First-principles data

Calculations on GaAlSb2 (P-4m2, no. 115) with HSE06@PBE yield a calculated band gap of 0.87 eV.
With PBE0, we obtain for β′-molybdic oxide (+1% biaxial strain in the (001) plane) a calculated band gap of 3.11 eV. As measured, unstrained MoO3 (Pnma) has an optical gap of 3.0 eV (optical absorption).
With LAK, we obtain for CoHg5O6 (P3m1, no. 156) a calculated band gap of 0.00 eV.
Calculations on SnGe3S4 (Pm) (on the lattice of SnGe3Se4) with rev-vdW-DF2 yield a calculated band gap of 1.30 eV. Measurements on Ge0.75Sn0.25S (Pnma) find a band gap of 1.4 eV (nanostructure, diffuse reflectance).
With GW (G₀W₀@PBE), we obtain for Al3P2As (P3m1) a calculated band gap of 2.03 eV.
Calculations on Cs2ZnSnI6 (P4/m, no. 83) with HSE06@PBE yield a calculated band gap of 0.94 eV.
With r2SCAN meta-GGA, we obtain for Li2SrTa2O7 (I4/mmm) a calculated band gap of 2.66 eV. Experiment gives Li2SrTa2O7 (I4/mmm) a band gap of 3.9 eV (powder, diffuse reflectance).
With HSE06 hybrid DFT, we obtain for InAlN2 (P-4m2, no. 115) a calculated band gap of 2.26 eV. When Al0.5In0.5N (alloy, wurtzite, P63mc) is measured, the optical gap is 2.56 eV (film, sputtered on sapphire, degenerate n-type 10^20-10^21 cm-3, Burstein-Moss shifted).
Calculations on InAlAsSb (Pmm2, no. 25) with GW (G₀W₀@PBE) yield a calculated band gap of 0.62 eV.
Calculations on vacancy-ordered double perovskite cesium hexabromostannate(IV) (Fm-3m, no. 225) with HSEsol yield a calculated band gap of 2.31 eV.
Calculations on Ti2NbTaSi4 (Pmmm, no. 47) with revPBE yield a calculated band gap of 0.00 eV.
Calculations on Ag2ClI (R-3m, no. 166) with HSE06@PBE yield a calculated band gap of 1.59 eV.
With DFT (PBE), we obtain for Al2PAs (R3m) (on the lattice of Al2PSb) a calculated band gap of 1.26 eV.
With r2SCAN meta-GGA, we obtain for Rb2PdAgF6 (I4/mmm, no. 139) a calculated band gap of 0.00 eV.
With AM05, we obtain for WMoSb2 (P-6m2, no. 187) (+1.6% biaxial strain in the (10-10) plane) a calculated band gap of 0.00 eV.
Calculations on barium titanium oxide (Amm2, no. 38) with r2SCAN0 yield a calculated band gap of 4.88 eV. As measured, BaTiO3 (P4mm) has a band gap of 3.3 eV (n-type).
With PBE0@PBE, we obtain for wurtzite aluminium arsenide (+1.5% biaxial strain in the (0001) plane) a calculated band gap of 2.82 eV. In the lab, unstrained AlAs (F-43m) shows a band gap of 2.16 eV (approximate).
Calculations on Hg2BrI (I4mm, no. 107) with PBE0@PBE yield a calculated band gap of 2.81 eV.
Calculations on BaSrAu10 (P6/mmm, no. 191) (+1.6% uniaxial strain along [0001]) with PBEsol+D3(BJ) yield a calculated band gap of 0.00 eV.
Calculations on Zn3S2Se (Cm, no. 8) (Cm order) with HSE06@PBE yield a calculated band gap of 3.04 eV.
Calculations on α-plumbous oxide (P4/nmm, no. 129) with r2SCAN+D3(BJ) yield a calculated band gap of 1.56 eV. Experiment gives PbO (P4/nmm) a band gap of 1.92 eV (α-PbO litharge, tetragonal).
With r2SCAN+D3(BJ), we obtain for wurtzite aluminium antimonide (+1.5% biaxial strain in the (0001) plane, other dimensions held) a calculated band gap of 1.21 eV. When unstrained AlSb (F-43m) is measured, the band gap is 1.63 eV (300 K).
With HSE06 hybrid DFT, we obtain for tetragonal PbVO3 (spins alternating (110) planes) a calculated band gap of 2.88 eV.
With DFT-LDA, we obtain for 10H-ZnS (P63mc) (+1.6% biaxial strain in the (0001) plane, other dimensions held) a calculated band gap of 2.01 eV. When unstrained ZnS (phase not stated) is measured, the band gap is 3.7 eV (bulk).